At the PBEsol level, CaFe2PAs in I4mm, No. 107 (uniaxial ε_[100] = -3%, ε_⊥ = 0) shows a mean density of states in a window of roughly ±0.2 eV centred on E_F of 0.515 states/eV per atom, an E(ε) − E(0) of 11.65 meV atom⁻¹ and a longitudinal stress in uniaxial tension (+) or compression (−) of -8.084 GPa.

At the r2SCAN level, Cs2MnTe2 in Ibam (-1.5% uniaxial strain along [010]) shows a net magnetic moment μ of 1.00 μ_B/atom.

At the rev-vdW-DF2 level, Ag5Cu2Al5 in P3m1, No. 156 (applied [1-100]–[11-20] shear of +4.5%) shows a calculated electronic band gap of 0.00 eV.

At the GFN1-xTB (tight binding) level, CuPt-ordered GaAlAs2 in R3m, No. 160 (uniaxial ε_[1-100] = +3%, ε_⊥ = 0) shows an E(ε) − E(0) of 6.326 meV atom⁻¹ and a longitudinal stress in uniaxial tension (+) or compression (−) of 2.881 GPa.

At the PBE level, a sheet of AlGaCuS4 shows a mean density of states in a window of roughly ±0.2 eV centred on E_F of 0.342 states/eV per atom.

According to rigid-ion Morse (force field), CaZnO2 in P-4m2, No. 115 ((001) biaxial strain, ε = -1.5%) (remark: doubtful: it relaxed to a cell whose proportions differ from the given one's by over 8%) has a minimum optical phonon frequency ω_min at the Γ point (imaginary modes negative) of 179.4 cm^-1.

At the MACE-MPA-0 (machine-learned potential) level, NaGdSSe in R3m, No. 160 ((0001) biaxial strain, ε = +3%) shows a volume of 26.0 Å3/atom.

At the PBEsol level, Ba2F2ClI in P4mm, No. 99 (uniaxially strained by -0.5% along [110]) shows an ε_s of 9.0.

According to PET-MAD-S 1.6 (machine-learned potential), ZrPdPb2 in P4/nmm, No. 129 has a second-order elastic constant C44 of 22.80 GPa.

According to LDA, RbAu in Pm-3m has a volume of 29.5 Å3/atom. In experiments on RbAu (Pm-3m), the volume is 34.41 Å³/atom (293 K, diffraction).

At the r2SCAN level, L12 Ni3Ge in Pm-3m (remark: doubtful) shows a mean density of states in a window of roughly ±0.2 eV centred on E_F of 0.509 states/eV per atom.

According to PET-MAD-S 1.6 (machine-learned potential), YSc2InN4 in R3m has a ΔE_f of -1.57 eV/atom.

According to PBEsol, Ga3InSb4 in P-43m, No. 215 (remark: doubtful) has a minimum optical phonon frequency ω_min at the Γ point (imaginary modes negative) of 41.14 cm^-1.

According to RPBE, AgNi3In2 in P-6m2, No. 187 has a volume of 17.8 Å3/atom.

At the PBE0 level, Sc3InN4 in R-3m, No. 166 shows a calculated lowest direct band-gap energy E_dir of 3.576 eV.

According to LDA, Ge2SbGaTe5 in P3m1, No. 156 (P3m1 ordered phase, 10% dissimilar pairs) (remark: doubtful: the average over energy may be far from the value at the Fermi level itself, and can even change the other way) has a mean density of states in a window of roughly ±0.4 eV centred on E_F of 0.371 states/eV per atom.

At the PET-OMat-S (machine-learned potential) level, Ba4Y2ScGaSe10 in Cm, No. 8 shows an arithmetic mean of the Voigt and Reuss shear moduli of 16.42 GPa, an isotropic Young's modulus in the Voigt–Reuss–Hill (VRH) scheme of 41.74 GPa, a ν_VRH of 0.271, an aggregate compressional wave velocity V_P of 3.258 km s⁻¹, a polycrystalline transverse sound velocity of 1.826 km s⁻¹ and an elastic Debye temperature θ_D of 193.5 K.

According to PBE+D3(BJ), ZrPtS4 in P2/m, No. 10 has a conduction-band effective mass of 0.41 m₀.

At the LDA level, monoclinic zirconia (uniaxially strained by +1% along [001]) (remark: doubtful) shows a m_h* (harmonic average over directions) of 2.646 m₀.

According to r2SCAN, W3FeB8 in P3m1, No. 156 (remark: doubtful: it includes the strain energy of another functional's geometry) has a ΔE_f of -0.28 eV/atom.

According to revPBE, Li2TaNbO6 in R3, No. 146 has a ΔE_f of -2.58 eV/atom.

According to PBEsol, NaAuO in Cmme has a minimum optical phonon frequency ω_min at the Γ point (imaginary modes negative) of 21.69 cm^-1.

At the GFN1-xTB (tight binding) level, W3MoS6Se2 in Imm2, No. 44 ((010) biaxial strain, ε = +1%) shows a conduction-band effective mass of 0.72 m₀.

According to rev-vdW-DF2, BeSiAs2 in P-6m2, No. 187 has a calculated density of 4.321 g cm⁻³.